Calculated properties

When AsSe2 [C2/m] is calculated with r²SCAN-L, the calculated widest gap near the Fermi level is 0.710 eV and the calculated gap between filled and empty levels is 0.710 eV.
When Na<sub>2</sub>H<sub>2</sub>Ni<sub>3</sub>P<sub>2</sub>O<sub>10</sub> [P-1] is calculated with HSE06, the calculated widest gap near the Fermi level is 4.975 eV, the calculated gap between filled and empty levels is 4.975 eV and the largest spin moment on one atom is 1.744 μB.
When Hf<sub>4</sub>S<sub>2</sub>Se<sub>5</sub>Te [Pm] is calculated with HSE06+D3(BJ), the calculated widest gap near the Fermi level is 0.468 eV and the calculated gap between filled and empty levels is 0.468 eV.
We ran r2SCAN on Sc substituting for Ca in CaF2 [Pnma] (1 in 8) and found that its calculated widest gap near the Fermi level is 7.064 eV and its calculated gap between filled and empty levels is 0.883 eV. As measured, undoped CaF2 (Fm-3m) has a band gap of 12.1 eV (bulk).
We ran RS-DDH on Zr2TiSiO8 [Cmm2] and found that its calculated widest gap near the Fermi level is 4.227 eV and its calculated gap between filled and empty levels is 4.227 eV.
When Cd on the Al site in CaTi2O4-type magnesium aluminate (sublattice concentration 1/20) is calculated with HSE06, the calculated widest gap near the Fermi level is 5.432 eV, the calculated gap between filled and empty levels is 1.192 eV, the net spin moment of the cell is 1 μB and the largest spin moment on one atom is 0.395 μB.
When Si on the Sn site (5-fold site) in Sr<sub>4</sub>Sn<sub>4</sub>O<sub>11</sub> [Pm] (sublattice concentration 1/8) is calculated with CAM-B3LYP, the calculated widest gap near the Fermi level is 4.379 eV and the calculated gap between filled and empty levels is 4.379 eV.
We ran DD-r²SCANH on ordered AlAs<sub>0.75</sub>Sb<sub>0.25</sub> [Amm2] and found that its calculated widest gap near the Fermi level is 1.792 eV and its calculated gap between filled and empty levels is 1.792 eV.
We ran DD-RSH-CAM on P substituting for Se in La2Se3 [R-3c] (16.7% P) (remark: doubtful) and found that its calculated widest gap near the Fermi level is 1.409 eV. Measurements on undoped La2Se3 (I-43d) find a band gap of 2.3 eV.
We ran r2SCAN on a neutral vacancy on the Ag sublattice in AgInGeSe<sub>4</sub> [I-4] (35-atom simulation cell) and found that its calculated widest gap near the Fermi level is 1.449 eV and its calculated gap between filled and empty levels is 0.000 eV. When undoped AgInGeSe4 (tetragonal) is measured, the band gap is 1.58 eV.
We ran PBEsol on Zn<sub>4</sub>P<sub>6</sub>N<sub>12</sub>Se [I-43m] and found that its calculated widest gap near the Fermi level is 4.274 eV and its calculated gap between filled and empty levels is 4.274 eV.
When Se on the As site in Al<sub>3</sub>BP<sub>3</sub>As [Pmm2] (sublattice concentration 1/4) is calculated with HSE06, the calculated widest gap near the Fermi level is 1.338 eV and the calculated gap between filled and empty levels is 0.000 eV.
When CdZn3Se2Te2 [P3m1] is calculated with HSE06, the calculated widest gap near the Fermi level is 0.905 eV and the calculated gap between filled and empty levels is 0.905 eV.
When Ga substituting for Sn (site 2 of 4) in Sn2GeSi2 [P1] (1 in 12) is calculated with HSE06, the calculated widest gap near the Fermi level is 0.645 eV and the calculated gap between filled and empty levels is 0.000 eV.
When a neutral In vacancy (site 1 of 2) in In2Ga2Al3N7 [R3m] (42-atom cell) is calculated with r²SCANh, the calculated widest gap near the Fermi level is 0.690 eV, the calculated gap between filled and empty levels is 0.690 eV, the net spin moment of the cell is 3 μB and the largest spin moment on one atom is 0.624 μB.
We ran HSE06 on Ge on the As site in ZnSiPAs [I2<sub>1</sub>2<sub>1</sub>2<sub>1</sub>] (sublattice concentration 1/8) and found that its calculated widest gap near the Fermi level is 0.941 eV, its calculated gap between filled and empty levels is 0.000 eV and its largest spin moment on one atom is 0.215 μB.
We ran HSE06+D3(BJ) on Bi on the Se site (site 1 of 2) in ordered GaSe<sub>0.5</sub>S<sub>0.5</sub> [Pmn2<sub>1</sub>] (sublattice concentration 1/8) and found that its calculated widest gap near the Fermi level is 1.101 eV and its calculated gap between filled and empty levels is 0.000 eV.
We ran PBEsol on B<sub>7</sub>P<sub>4</sub>AsSb<sub>2</sub> [Cm] and found that its calculated widest gap near the Fermi level is 0.619 eV and its calculated gap between filled and empty levels is 0.619 eV.
We ran HSE06 on Ge substituting for O (site 4 of 5) in alpha-SrSiO3 [C2/c] (1 in 18) and found that its calculated widest gap near the Fermi level is 2.010 eV, its calculated gap between filled and empty levels is 2.010 eV, its net spin moment of the cell is 2 μB and its largest spin moment on one atom is 0.539 μB.
We ran PBEsol on ilmenite-type nickel titanate and found that its calculated widest gap near the Fermi level is 0.698 eV and its calculated gap between filled and empty levels is 0.698 eV.
We ran rVV10 on S substituting for Se in skippenite (Bi2Se2Te) [R-3m] (1 in 14) and found that its calculated widest gap near the Fermi level is 0.501 eV and its calculated gap between filled and empty levels is 0.501 eV. As measured, undoped Bi2Se2Te (alloy, R-3m) has a band gap of 0.25 eV (ARPES at 10-80 K).
When a neutral vacancy on the As sublattice (4-fold site) in KMg<sub>2</sub>Cd<sub>2</sub>As<sub>3</sub> [R-3m] (32-atom simulation cell) is calculated with r2SCAN, the calculated widest gap near the Fermi level is 0.217 eV.
We ran HISS on Zn6SSe5 [Pmm2] and found that its calculated widest gap near the Fermi level is 2.935 eV and its calculated gap between filled and empty levels is 2.935 eV.
We ran LDA on nickel germanate (Ni<sub>2</sub>GeO<sub>4</sub>) [Fd-3m] and found that its calculated widest gap near the Fermi level is 0.485 eV and its calculated gap between filled and empty levels is 0.485 eV.
When Cd<sub>3</sub>ZnSn<sub>2</sub>O<sub>8</sub> [Pm] is calculated with HSE06, the calculated widest gap near the Fermi level is 2.234 eV and the calculated gap between filled and empty levels is 2.234 eV.
When Ag on the Si site in chalcopyrite magnesium silicon arsenide (sublattice concentration 1/16) is calculated with DD-RSH-CAM, the calculated widest gap near the Fermi level is 0.871 eV, the net spin moment of the cell is 3 μB and the largest spin moment on one atom is 0.238 μB. As measured, undoped MgSiAs2 (I-42d) has a band gap of 1.83 eV.
We ran PBEsol on Ag5SnP2Se8 [P1] (middle pair) and found that its calculated widest gap near the Fermi level is 0.723 eV and its calculated gap between filled and empty levels is 0.723 eV.
When Zn substituting for Co in CoOsF6 [R-3] (1 in 4) is calculated with r²SCANh (remark: doubtful), the calculated widest gap near the Fermi level is 1.451 eV, the calculated gap between filled and empty levels is 1.451 eV, the net spin moment of the cell is 13 μB and the largest spin moment on one atom is 2.788 μB.
When Sr<sub>3</sub>Al<sub>2</sub>As<sub>4</sub> [C2/c] is calculated with AK13, the calculated widest gap near the Fermi level is 2.359 eV and the calculated gap between filled and empty levels is 2.359 eV.
When Zn on the Si site (site 2 of 2) in moganite (silica) (sublattice concentration 1/18) is calculated with DD-RSH-CAM, the calculated widest gap near the Fermi level is 4.782 eV, the calculated gap between filled and empty levels is 4.163 eV, the net spin moment of the cell is 2 μB and the largest spin moment on one atom is 0.736 μB. In the lab, undoped SiO2 (phase not stated) shows a band gap of 9.0 eV (indirect).
When Cd substituting for Ag in AgCNS [Pnnm] (1 in 8) is calculated with HSE06, the calculated widest gap near the Fermi level is 1.676 eV, the calculated gap between filled and empty levels is 0.662 eV, the net spin moment of the cell is 1 μB and the largest spin moment on one atom is 0.243 μB. Experiment gives AgCNS (C2/c) a band gap of 3.4 eV (powder, nanostructure, diffuse reflectance).
We ran HSE06+D3(BJ) on Sb on the Se site in GaPSe<sub>4</sub> [P-42c] (sublattice concentration 1/32) and found that its calculated widest gap near the Fermi level is 0.972 eV, its calculated gap between filled and empty levels is 0.898 eV, its net spin moment of the cell is 1 μB and its largest spin moment on one atom is 0.169 μB.